Computed values

| crystal | space group | system | method | remark | result | experiment |
|---|---|---|---|---|---|---|
| RbCrS2 | C2/c | at the lattice parameters of RbCrSe2 | r²SCAN | - | average nearest-neighbor distance ⟨dNN⟩ 2.606 Å; mean distance between the sulfur site and the 2 closest atoms 2.269 Å | - |
| BaNb3O8 | P21/m | - | PBEsol | - | volume 15 Å3/atom | - |
| BaIr2Ga5 | Immm | at the lattice parameters of BaNi2Ga5 | PBEsol | - | bulk modulus B0 118 GPa | - |
| Sr2IrPt3In4 | P-4m2 | at the lattice parameters of Sr2IrPt3Al4 | HSE06 | doubtful | density of states within about 0.2 eV of the Fermi energy 0.312 states/eV per atom | - |
| C14H14I6Sn | Cc | at 3 GPa | PET-OMAD-S (machine-learned potential) | - | volume 13 Å3/atom | C14H14I6Sn (Cc) at ambient pressure: volume = 16.88 Å³/atom (300 K, diffraction) |
| SrCd2H6 | C2/m | - | GLLB-SC | - | theoretical bandgap energy 3.9 eV | - |
| Mg2AsN3 | Cmce | - | PBEsol | - | theoretical direct band gap 1.819 eV | - |
| TaV5 | P-3m1 | - | SCAN | - | density of states within about 0.2 eV of the Fermi energy 1.609 states/eV per atom | - |
| Fe2As2TeSe | P-1 | - | PBEsol | - | volume 17 Å3/atom | - |
| La5Nb2O12 | C2/m | uniaxial [100] strain of +2.25% | MACE-MPA-0 (machine-learned potential) | - | energy relative to the unstrained structure 3.546 meV atom⁻¹; axial stress under uniaxial loading (tensile positive) 3.243 GPa | - |
| RbRhS2 | R-3m | - | r²SCAN | without LO-TO splitting | highest optical phonon frequency at Γ 325 cm⁻¹ | - |
| B2 IrAl | - | uniaxial [001] strain of -0.75% | PBEsol | doubtful: the average over energy may be far from the value at the Fermi level itself, and can even change the other way | density of states within about 0.2 eV of the Fermi energy 0.332 states/eV per atom | - |
| Mg2Cd3ZnO6 | P2/m | under uniaxial strain of -1.5% in the [010] direction, other dimensions fixed | SevenNet-l3i5 (machine-learned potential) | - | energy relative to the unstrained structure 1.709 meV atom⁻¹; axial stress under uniaxial loading (tensile positive) -3.006 GPa | - |
| Sn4S4SeTe3 | P3m1 | - | HSE06+D3(BJ) | - | density of states within about 0.4 eV of the Fermi energy 0.166 states/eV per atom | - |
| Ag2CuAl4 | R3m | -3% biaxial strain in (0001), no Poisson relaxation | HSE06 | doubtful | density of states within about 0.2 eV of the Fermi energy 0.239 states/eV per atom | - |
| BaPdAgBiSb | Pma2 | at 4.5 GPa | PBEsol | - | volume 24 Å3/atom | - |
| Mn4FeNi3 | Pmmm | +2% uniaxial strain along [010] | vdW-DF2 | - | magnetization M 2.0 μB/atom | - |
| MgSn2Se3 | C2/m | Imm2 ordered phase | CAM-B3LYP | - | theoretical bandgap energy 2.8 eV | - |
| orthorhombic Cu2GeSe3 | Imm2 | +0.75% uniaxial strain along [010] | PBEsol | - | volume 21 Å3/atom | unstrained Cu2GeSe3 (Cc): volume = 21.48 Å³/atom (293 K, diffraction) |
| C6H10INO2 | P-1 | - | r2SCAN+rVV10 | - | volume 10 Å3/atom | volume = 10.57 Å³/atom (293 K, diffraction) |
| Ge2SeTe | - | sheet, +1.5% uniaxial strain along a shortest lattice vector | LDA | doubtful | electron affinity 3.9 eV | - |
| Ge3Si2C | Cm | - | r²SCAN | - | shortest Ge–neighbor distance in the first coordination shell 2.018 Å; largest Ge–ligand distance in the first coordination shell 2.442 Å | - |
| Ba2InTe4 | P21/m | +3% isotropic strain within the (001) plane | optPBE-vdW | - | density of states within about 0.4 eV of the Fermi energy 0.132 states/eV per atom | - |
| Hf5P4 | I4/m | - | HSE06 | - | theoretical bandgap energy 0.0 eV | - |
| LiAgHgSiTe4 | Pc | - | r²SCAN | - | average electron effective mass 0.14 m_0 | - |
| Li2InBiCl6 | R-3 | - | HSE06 | - | theoretical bandgap energy 3.8 eV | - |
| HfZrMo4O16 | C2/m | uniaxial [100] strain of +3% | PBEsol | doubtful | directional harmonic mean hole mass ⟨1/mh*⟩⁻¹ 3.005 m_0 | - |
| perovskite KTaO3 | - | -2% isotropic strain within the (110) plane | LMBJ | - | theoretical direct band gap 4.372 eV | unstrained KTaO3 (Pm-3m): smallest direct gap = 4.35 eV (single crystal, spectroscopic ellipsometry) |
| Sr2FeO4 | I4/mmm | 90-degree spiral spin configuration | HSE06 | - | maximum local spin moment 3.571 μ_B | Sr2FeO4 (I4/mmm): ordered moment = 3.5 μB (for Fe, the largest in a cycloid that falls to 1.9 μB, at 1.8 K, by neutron diffraction, on a powder) |
| NbVF6 | Fm-3m | - | PBEsol+SOC | not the ground state | density of states within about 0.2 eV of the Fermi energy 0.751 states/eV per atom; maximum local spin moment 2.404 μ_B; max. abs. orbital moment on a single atom 0.145 μ_B | - |
| O | C2/m | at 1.5 GPa | r2SCAN+D3(BJ) | - | theoretical direct band gap 1.205 eV | - |
| Al8Sn | I4/mmm | - | r²SCAN | - | mass density 3.592 g/cc; average nearest-neighbor distance ⟨dNN⟩ 2.792 Å; unit-cell edge length a 8.830 Å; lattice constant c 3.967 Å; mean distance between the tin site and the 12 closest atoms 2.967 Å | - |